{"formula": "monoclinic HfCu2Se3", "sg": "C2/m, No. 12", "xc": "r2SCAN", "energy of formation [eV per atom]": -0.86}
{"formula": "orthorhombic Ga3Zn2Mg3", "sg": "Cmcm, No. 63", "xc": "r2SCAN", "energy of formation [eV per atom]": -0.12}
{"formula": "NaCl-type yttrium monosulphide", "xc": "r2SCAN", "energy of formation [eV per atom]": -2.27}
{"formula": "Ni4InSb", "sg": "Cmcm", "xc": "r2SCAN", "energy of formation [eV per atom]": -0.14}
{"formula": "GaTi3C2 MAX phase", "xc": "r2SCAN", "energy of formation [eV per atom]": -0.93}
{"formula": "monoclinic Sn4Ni3", "sg": "C2/m, No. 12", "xc": "r2SCAN", "energy of formation [eV per atom]": -0.17, "experiment": "formation enthalpy = -168 kJ/mol"}
{"formula": "cubic zirconium monoarsenide (ZrAs)", "sg": "Fm-3m, No. 225", "xc": "r2SCAN", "energy of formation [eV per atom]": -1.27}
{"formula": "monoclinic MgLa2GeO6", "sg": "P2_1/c, No. 14", "xc": "HSE06", "energy of formation [eV per atom]": -2.95}
{"formula": "hexagonal PbPd2K", "sg": "P6_3/mmc, No. 194", "xc": "r2SCAN", "energy of formation [eV per atom]": -0.24}
{"formula": "tetragonal ScB4", "sg": "P4/mbm, No. 127", "xc": "r2SCAN", "energy of formation [eV per atom]": -0.53}
{"formula": "hexagonal WBa3N3", "sg": "P6_3/m, No. 176", "xc": "r2SCAN", "energy of formation [eV per atom]": -0.94}
{"formula": "Mg2Ag6Sb", "sg": "P42/mnm", "xc": "r2SCAN", "energy of formation [eV per atom]": -0.11}
{"formula": "tetragonal Os3Co", "sg": "I4/mmm, No. 139", "xc": "r2SCAN", "energy of formation [eV per atom]": 0.57}
{"formula": "monoclinic TaZr3Ca3LiO12", "sg": "P2_1, No. 4", "xc": "r2SCAN", "energy of formation [eV per atom]": -3.44}
{"formula": "monoclinic Zn3Ba2F10", "sg": "C2/m, No. 12", "xc": "r2SCAN+rVV10", "energy of formation [eV per atom]": -3.30}
{"formula": "triclinic V4O5F7", "sg": "P1, No. 1", "xc": "r2SCAN+U", "energy of formation [eV per atom]": -2.77}
{"formula": "cubic perovskite barium zirconium oxide", "xc": "B3LYP", "energy of formation [eV per atom]": -3.59, "experiment": "formation enthalpy = -1779.5 kJ/mol (298 K)"}
{"formula": "orthorhombic Cu2ThAs2", "sg": "Pnma, No. 62", "xc": "r2SCAN", "energy of formation [eV per atom]": -0.76}
{"formula": "tetragonal SnCdAg2Te4", "sg": "I-4, No. 82", "xc": "HSE06", "energy of formation [eV per atom]": -0.33}
{"formula": "Mg6MnO8", "sg": "Fm-3m", "xc": "r2SCAN+U", "energy of formation [eV per atom]": -2.85}
{"formula": "rhombohedral AlCdSbTe", "sg": "R3m, No. 160", "xc": "r2SCAN", "energy of formation [eV per atom]": -0.40}
{"formula": "orthorhombic Fe10V2Tb", "sg": "Immm, No. 71", "xc": "r2SCAN", "energy of formation [eV per atom]": -0.02}
{"formula": "rhombohedral Zr2PTe2", "sg": "R-3m, No. 166", "xc": "optB86b-vdW", "energy of formation [eV per atom]": -1.16}
{"formula": "monoclinic Ni5Ho2B4", "sg": "C2/m, No. 12", "xc": "r2SCAN", "energy of formation [eV per atom]": -0.55}